Computed values

rhombohedral Cs3SbF6 [R3] was studied in HSE06 hybrid DFT (remark: doubtful), where its reciprocal of the direction-averaged inverse hole effective mass equals 4.440 m_0. Within HSE06 hybrid DFT, Mn2Ga2Se5 [P-3m1] (remark: not the ground state) is found to have a net magnetization of 1.11 μB/atom. Within MS1, tetragonal V2PdCu [P4/mmm] is found to have a DOS within ~0.2 eV of EF of 0.789 states/eV per atom and an average vF of 3.390 10⁵ m/s. Within HSE06 hybrid DFT, orthorhombic MnCoB2 [Pmc21] (under 2 GPa pressure) (remark: doubtful: the cell isn't fully relaxed) is found to have a DOS within ~0.2 eV of EF of 0.237 states/eV per atom, a spin polarization around the Fermi energy of -12.01 % and a largest on-site spin moment of 3.380 Bohr magnetons. Within SevenNet-0 (machine-learned potential), GdY3Sc4O12 [Pm] is found to have a formation enthalpy of -3.57 eV/atom. Within HSE06+D3, orthorhombic CBrN [Pmmn] ((010) plane strained biaxially by -0.8%) is found to have a longest N–neighbour distance in the first coordination sphere of 1.156 Å and a (010) out-of-plane strain of 0.712 %. Within PET-OMat-S (machine-learned potential), Mn3WO6 [R-3] (-0.5% uniaxial strain along [11-20]) (remark: not the ground state) is found to have a cell volume per atom of 12.5 Å³ per atom. Measurements on unstrained Mn3WO6 (R-3) find a volume of 11.96 Å³/atom (diffraction). cubic MgMnF6 [Fm-3m] (collinear uudd ordering) was studied in PBEsol+U, where its largest on-site spin moment equals 2.873 Bohr magnetons and its energy relative to the ferromagnetically initialized state equals -1.610 meV per Mn atom. Within PET-OMat-S (machine-learned potential), monoclinic Au4Mn2Li3 [C2/m] is found to have a cell volume per atom of 16.1 Å³ per atom. cubic Sr2DyBiO6 [Fm-3m] (under 4 GPa pressure) was studied in rMS-RPBEl, where its net magnetization equals 0.50 μB/atom. Within r2SCAN meta-GGA, rhombohedral ordered In0.75Al0.25Sb [R-3m] is found to have a cell volume per atom of 27.1 Å³ per atom. Within DFT-LDA, cubic silicon (Si) [Pm-3m] (initially R-3m) is found to have a cell volume per atom of 15.7 Å³ per atom. As measured, Si (Fd-3m) has a volume of 20.02 Å³/atom (298 K, diffraction). Co2Pd7 [P-31m] was studied in DFT-LDA, where its net magnetization equals 0.69 μB/atom. HgPb4S5 [R-3m] was studied in TASK, where its reciprocal of the direction-averaged inverse hole effective mass equals 0.362 m_0. Within HSE06 hybrid DFT, orthorhombic Ta5WRu6 [Immm] is found to have a theoretical E_gap of 0.00 eV. tetragonal ordered Nb0.375Ta0.625 [P4/mmm] was studied in r2SCAN+rVV10 (remark: doubtful: it includes the strain energy of another functional's geometry), where its formation enthalpy equals 0.00 eV/atom. Ga4AlSb5 [Cm] (-1.6% biaxial strain in the (11-20) plane) was studied in DFT-LDA, where its energy relative to the unstrained structure equals 5.399 meV atom⁻¹ and its average of the two in-plane principal stresses (tension taken as positive) equals -1.972 GPa. Within B1WC, rhombohedral TiSn3S7Se [R3m] (under uniaxial strain of -2% in the [0001] direction) is found to have a theoretical min. direct gap of 1.343 eV. BaBPO5 [P3221] was studied in MACE-MPA-0 (machine-learned potential), where its formation enthalpy equals -2.85 eV/atom. Within DFT (PBEsol), monoclinic Cr5Te8 is found to have a cell volume per atom of 23.8 Å³ per atom. Within r2SCAN meta-GGA, orthorhombic Al5CoPd3Pt [Pmm2] is found to have a volumetric mass density of 8.562 g/cm^3, a mean NN distance of 2.594 Å, a lattice parameter along the a axis of 2.999 Å, a lattice parameter b of 3.014 Å, a lattice parameter c of 15.20 Å and an average Al-site bond length (12 nearest neighbors) of 2.733 Å. Within N12, rhombohedral Hg2Mg5S4Se3 [R3m] is found to have an average electron effective mass of 0.16 m_0. Within DFT-LDA, monoclinic C9H4IN3S2 [P21/c] (remark: doubtful: it includes the strain energy of another functional's geometry) is found to have a formation enthalpy of 0.10 eV/atom. triclinic V2MoS6 [P-1] was studied in rVV10, where its cell volume per atom equals 18.3 Å³ per atom.